Computed values

ZrSi3O8 in Fmm2 was studied in DFT-r2SCAN, where its E$_{form}$ equals -3.1 eV atom⁻¹. Within MACE-MPA-0 (machine-learned potential), K2TaNbO6 in Pm is found to have an E$_{form}$ of -2.7 eV atom⁻¹. Within DFT-PBE, Mn$_{4}$GeS$_{8}$ in No. 216 is found to have an E$_{form}$ of -0.5 eV atom⁻¹. Within DFT-PBEsol, Hf$_{3}$WO$_{8}$ in No. 115 is found to have an E$_{form}$ of -3.1 eV atom⁻¹. Within PET-OMat-S+D3(BJ) (machine-learned potential), HfSnS$_{3}$Se in No. 156 is found to have an E$_{form}$ of -1.1 eV atom⁻¹. Within SevenNet-l3i5 (machine-learned potential), CuIn3 in I4/mmm is found to have an E$_{form}$ of 0.2 eV atom⁻¹. Within DFT-PBE, In$_{4}$P$_{2}$AsSb in No. 8 is found to have an E$_{form}$ of -0.2 eV atom⁻¹. Within r2SCAN+rVV10, HfWO$_{5}$ in No. 107 is found to have an E$_{form}$ of -2.8 eV atom⁻¹. Within DFT-PBE, B11 TiCu is found to have an E$_{form}$ of -0.1 eV atom⁻¹. Measurements on it find a formation enthalpy of -22.2 kJ/mol (powder, calorimetry). Ge$_{2}$Al$_{2}$Te$_{5}$ in No. 164 was studied in PET-OMat-S (machine-learned potential) (remark: doubtful: it includes the strain energy of another functional's geometry), where its E$_{form}$ equals -0.2 eV atom⁻¹. TaNbW$_{2}$ in No. 12 (C2/m order with 67% unlike pairs) was studied in PET-OMAD-S (machine-learned potential), where its E$_{form}$ equals 0.0 eV atom⁻¹. MgGeO$_{3}$ in No. 15 was studied in MACE-MPA-0 (machine-learned potential), where its E$_{form}$ equals -2.3 eV atom⁻¹. As measured, MgGeO3 (phase not stated) has a formation enthalpy of -1208.3 kJ/mol (298 K).